Hf2WTiSi4 (#25) was studied in LDA, where its density of states within about 0.2 eV of the Fermi level equals 0.609 states/eV per atom.
Mn3Co4Ge (#139) was studied in PBEsol, where its bulk modulus equals 229 GPa.
ScHfIrAg (#216) was studied in PBEsol, where its density of states within about 0.2 eV of the Fermi level equals 0.739 states/eV per atom, its mean Fermi velocity equals 4.009 10⁵ m/s, its shear modulus (Hill average) equals 40.52 GPa, its Young's modulus (Hill average) equals 111.9 GPa, its elastic constant C11 equals 187.5 GPa and its elastic constant C12 equals 139.6 GPa.
Within r2SCAN, TaTi3 (I4/mmm) (on the lattice of TaAl3) is found to have a density of states within about 0.2 eV of the Fermi level of 1.333 states/eV per atom, a mean Fermi velocity of 2.880 10⁵ m/s, a Drude plasma energy (mean over directions) of 5.507 eV, a Drude plasma energy (in the basal plane) of 4.926 eV, a Drude plasma energy (along c) of 6.516 eV and a resistivity times mean free path, ρλ (mean over directions) of 6.321 10⁻¹⁶ Ω m².
Within r2SCAN, OsGaTl (#107) is found to have a density of 14.36 g/cm³, a mean distance to the nearest neighbour of 2.647 Å and a lattice constant a of 3.306 Å.
Within r2SCAN, CaNiGeSi2 (#107) is found to have a resistivity times mean free path, ρλ (along c) of 22.37 10⁻¹⁶ Ω m².
Zn2Hg2SSe3 (#156) was studied in r2SCAN+D3(BJ), where its hole mass (harmonic mean over directions) equals 0.157 m_e.
Within MACE-MPA-0 (machine-learned potential), CsRbK2O4 (#5) is found to have a highest zone-centre vibration of the computed cell of 780.6 cm⁻¹ and an energy of mixing from CsKO2 and RbKO2 in the C2/c structure of 1.161 meV/atom.
HfVSi2O7 (#5) was studied in HISS (remark: without LO-TO splitting), where its top optical phonon equals 1210 cm-1.
Within r2SCAN, half-Heusler TiCoSb (under uniaxial strain of -3% in the [110] direction) is found to have a lowest optical phonon at the zone centre (negative if imaginary) of 233.0 cm⁻¹, a mean lattice thermal conductivity at 300 K of 26.28 W/(m K) and a mean lattice thermal conductivity at 300 K with a single isotope of each element of 27.01 W/(m K). Experimentally, unstrained TiCoSb (F-43m) has a thermal conductivity of 25 W/(m K) (300 K).
RbC2N2Br (C2/m) (-1.5% biaxial strain in the (001) plane) was studied in DSH, where its calculated smallest direct gap equals 9.453 eV.
KRbS (#131) was studied in HSE06, where its calculated band gap equals 2.9 eV.
Within PBEsol, Zn6S3Se2Te (#115) is found to have a bulk modulus of 68 GPa.
Within PET-MAD-S 1.6+D3(BJ) (machine-learned potential), TaNO (I41md) (-4.5% biaxial strain in the (001) plane) is found to have a volume of 13 Å³/atom. In the lab, unstrained TaNO (P21/c) shows a volume of 10.76 Å³/atom (diffraction).
TiWAlC (#164) was studied in r2SCAN, where its energy of formation equals -0.4 eV/atom.
SnH3Cl (Cmc21) (at 4 GPa) was studied in r2SCAN+D3(BJ), where its volume equals 14 Å³/atom.
ordered GeS0.5Se1.5 (#5) was studied in optB88-vdW, where its mean electron mass equals 0.85 m_e.
Within PBEsol, ScAl4Sb4P (#82) is found to have a hole mass (harmonic mean over directions) of 0.889 m_e, a shear modulus (Hill average) of 17.14 GPa, a Young's modulus (Hill average) of 46.62 GPa, an elastic constant C11 of 71.00 GPa, an elastic constant C12 of 44.37 GPa and an elastic constant C13 of 47.75 GPa.
Within r2SCAN-L, NbRh3 (Pm-3m) is found to have a volume of 15 Å³/atom. In the lab, it shows a volume of 14.43 Å³/atom (diffraction).
Within LDA, NbZrAg (I4mm) is found to have a volume of 18 Å³/atom.
β-ZrSi was studied in PBEsol (remark: doubtful), where its mean Fermi velocity equals 4.878 10⁵ m/s.
V2Al (#63) (+3% (010) biaxial strain, out-of-plane dimension fixed) was studied in PET-MAD-S 1.6 (machine-learned potential) (remark: without LO-TO splitting), where its top optical phonon equals 363 cm-1.
HfZrSe2Te2 (C2/m) (-2.4% biaxial strain in the (100) plane, other dimensions held) was studied in rVV10 (remark: without LO-TO splitting), where its top optical phonon equals 225 cm-1.
rock-salt HfC was studied in HSE06, where its density of states within about 0.2 eV of the Fermi level equals 0.096 states/eV per atom.
Within HSEsol, YTaAs (I4/mmm) is found to have a calculated band gap of 0.0 eV.
Within r2SCAN, Ru3Al (#225) is found to have a density of 9.852 g/cm³, a mean distance to the nearest neighbour of 2.624 Å, a lattice constant a of 6.061 Å and a mean distance from the Ru site to its 8 nearest neighbours of 2.624 Å.
Within MACE-MPA-0 (machine-learned potential), Au4Al2Sn3BiSb2 (#121) is found to have a volume of 25 Å³/atom.
Within r2SCAN+D3(BJ)-ATM, Nb3WO6 (#146) is found to have a volume of 11 Å³/atom.
Within GAM, HfZrSn2Se8 (#119) is found to have an energy of formation of -0.3 eV/atom.
Within r2SCAN, epsilon-Au3In (under uniaxial strain of -2% in the [001] direction) (remark: doubtful: two programs disagree under PBEsol) is found to have a shortest distance from Au to its first shell of neighbours of 2.907 Å and a longest distance from Au to its first shell of neighbours of 3.061 Å.
Within r2SCAN, HgGaAlTe2Se2 (#5) (remark: doubtful) is found to have a mean electron mass of 0.17 m_e.
Au2ZnCl4 (I-42m) was studied in HSE06, where its volume equals 28 Å³/atom.